How well do first-principles methods describe C17H16O4 (P1)?

Volume. Calculations give 8.69 Å³/atom with r2SCAN+rVV10. Experiment gives 9.29 Å³/atom (273 K, diffraction).